DFT results

Experiment gives MnPd (Pm-3m) a volume of 15.63 Å³/atom (diffraction).
Q: What does LDA give for MnPd in Pm-3m (remark: not the ground state)?
A: The average volume per atom is 13.9 Å³/atom.

Q: What does GGA-PBEsol give for ζ-MnZn<sub>13</sub>?
A: The mean bond length between the Mn site and its 12 nearest neighbours is 2.555 Å.

Task: estimate the GGA-PBE result for ScInO<sub>3</sub> in P6<sub>3</sub>/mmc.
Answer: conduction-band effective mass 0.29 mₑ

Q: What does PBE+D3(BJ) give for TiPtSe4 in P2/m?
A: The a-axis length is 5.644 Å, the cell length b is 3.644 Å, the length of lattice vector c is 6.047 Å, the mass per unit volume is 7.465 g/cm³, the average nearest-neighbour interatomic distance is 2.539 Å and the ∠(a, c) of the conventional cell is 91.64 °.

Q: What does PET-OMat-S (machine-learned potential) give for HfCo<sub>2</sub> in Fd-3m (keeping the TiCo<sub>2</sub> lattice) (remark: without LO-TO splitting)?
A: The maximum zone-center phonon frequency (no LO-TO splitting) is 384 cm^-1.

Task: estimate the r2SCAN+D3(BJ) result for W<sub>3</sub>NbS<sub>4</sub>Te<sub>4</sub> in P3m1 (remark: doubtful).
Answer: DOS within ~0.4 eV of E<sub>F</sub> 0.234 states/eV per atom

Q: What does HSE06@PBE give for InAlO3 in R3 (-1.5% biaxial strain in the (0001) plane)?
A: The computed energy gap is 4.38 eV.

Experiment gives Ag2Se (P212121) a density of 8.216 g/cm³ (288 K).
Task: estimate the GGA-PBEsol result for Ag<sub>2</sub>Se in Pn-3m.
Answer: mass per unit volume 5.594 g/cm³, average nearest-neighbour interatomic distance 2.422 Å, a-axis length 5.593 Å and mean bond length between the Se site and its 4 nearest neighbours 2.422 Å